Computed values

r2SCAN+rVV10 predicts that CeRhAs [Pnma] has an incompressibility of 108 GPa. When it is measured, the bulk modulus is 70 GPa (250 K, synchrotron powder XRD in a diamond anvil cell to 2.5 GPa).

r2SCAN+D4 predicts that fcc Ca [Fm-3m] has an incompressibility of 20 GPa. Experimentally, Ca (Fm-3m) has a bulk modulus of 18.4 GPa (fcc).

vdW-DF2 predicts that NaCl-type CaTe has an incompressibility of 35 GPa. When it is measured, the bulk modulus is 42 GPa (rock-salt).

RPA gives tetragonal zircon BiVO4 [I41/amd] (on the r2SCAN structure) (remark: Reuss's bound; only a stand-in for this quantity) an incompressibility of 127 GPa. In the lab, BiVO4 (C2/c) shows a bulk modulus of 150 GPa.

PBE+D3 gives AlB2-type ZrB2 an incompressibility of 251 GPa. When ZrB2 (P6/mmm) is measured, the bulk modulus is 218 GPa.

r2SCAN+D3, Reuss's bound, as under hydrostatic pressure gives gray As [R-3m] an incompressibility of 29 GPa. In the lab, it shows a bulk modulus of 59 GPa.

HSEsol predicts that FeCr2O4 [Fd-3m] has an incompressibility of 210 GPa. In the lab, it shows a bulk modulus of 203.3 GPa (chromite, spinel, single crystal, 298 K, adiabatic).

PET-OMAD, Reuss's bound at 300 K, on a structure that the potential relaxed and DFT didn't predicts that rock-salt RbCl has an incompressibility of 14 GPa. Experimentally, it has a bulk modulus of 15.6 GPa (rocksalt, 293 K).

revPBE predicts that Ni3Sn4 [C2/m] has an incompressibility of 92 GPa.

PBE predicts that BiCuOSe [P4/nmm] has an incompressibility of 75 GPa. Measurements on it find a bulk modulus of 83 GPa (powder, synchrotron XRD in diamond anvil cell).

HSEsol gives orthorhombic CaZrO3 [Pnma] an incompressibility of 172 GPa. In the lab, CaZrO3 (Pnma) shows a bulk modulus of 154 GPa (high-pressure diffraction).

rev-vdW-DF2 predicts that face-centered cubic Sr has an incompressibility of 12 GPa. In experiments on Sr (Fm-3m), the bulk modulus is 12 GPa (fcc).

HSE06 gives La3S4 [I-43d] an incompressibility of 84 GPa. When La3S4 (I-43d) is measured, the bulk modulus is 74 GPa.

rev-vdW-DF2, Reuss's bound, as under hydrostatic pressure predicts that NaNO2 [Imm2] has an incompressibility of 26 GPa. Experiment gives NaNO2 (Imm2) a bulk modulus of 21.9 GPa (single crystal, X-ray diffraction in a diamond anvil cell).

revPBE+D3 predicts that Cr [Im-3m] has an incompressibility of 220 GPa. Measurements on it find a bulk modulus of 162 GPa (bcc, polycrystal).

r2SCAN gives Bi4Ge3O12 [I-43d] an incompressibility of 57 GPa.

vdW-DF-cx gives chalcopyrite CuAlS2 [I-42d] an incompressibility of 88 GPa. When it is measured, the bulk modulus is 99 GPa (300 K, X-ray diffraction under pressure).

revTPSS gives hcp Y [P63/mmc] an incompressibility of 42 GPa. In the lab, it shows a bulk modulus of 41.2 GPa (hexagonal).

RPA gives GdVO4 [I41/amd] (on the r2SCAN structure) an incompressibility of 135 GPa. Measurements on it find a bulk modulus of 114.6 GPa (powder, ultrasonic measurements).

optB86b-vdW predicts that rock-salt TbN has an incompressibility of 169 GPa. When it is measured, the bulk modulus is 176 GPa (high-pressure X-ray powder diffraction to 43 GPa).

PET-OMat, Reuss's bound at 300 K, on a structure that the potential relaxed and DFT didn't gives B2 CoAl an incompressibility of 168 GPa. Experiment gives it a bulk modulus of 162 GPa.

vdW-DF-cx gives CuSiO3·H2O [R-3] an incompressibility of 90 GPa.

vdW-DF-cx gives YbAgGe [P-62m] an incompressibility of 80 GPa.

r2SCAN predicts that LiYF4 [I4_1/a] has an incompressibility of 87 GPa. In the lab, it shows a bulk modulus of 81 GPa.

OFR2 predicts that pyrite FeS2 [Pa-3] has an incompressibility of 166 GPa. In the lab, it shows a bulk modulus of 147.9 GPa (pyrite, single crystal, 298 K, derived from single-crystal elastic constants).

HSEsol predicts that ZnAl2O4 spinel [Fd-3m] has an incompressibility of 222 GPa. As measured, it has a bulk modulus of 202 GPa (normal spinel, powder).

RPBE gives hexagonal CrH [P63/mmc] an incompressibility of 236 GPa. Experiment gives it a bulk modulus of 248 GPa (298 K, DAC XRD compression).

PBE+D3 gives 2H-MoSe2 [P63/mmc] an incompressibility of 55 GPa. Experimentally, it has a bulk modulus of 45.7 GPa.

RPBE predicts that hexagonal InN has an incompressibility of 112 GPa. Experimentally, it has a bulk modulus of 140 GPa (wurtzite, 300 K, adiabatic, derived from measured elastic constants).

B3LYP gives Ca3Al2Si3O12 [Ia-3d] an incompressibility of 162 GPa. In the lab, it shows a bulk modulus of 168.4 GPa (cubic garnet, single crystal, Brillouin spectroscopy).

PET-MAD, Reuss's bound at 300 K, on a structure that the potential relaxed and DFT didn't predicts that alpha-AlO(OH) has an incompressibility of 141 GPa. Measurements on AlO(OH) (Pnma) find a bulk modulus of 145.3 GPa (ultrasonics by Haussühl).

r2SCANh predicts that diopside (CaMgSi2O6) [C2/c] has an incompressibility of 118 GPa. Measurements on it find a bulk modulus of 113 GPa (diopside, single crystal, isothermal, static compression).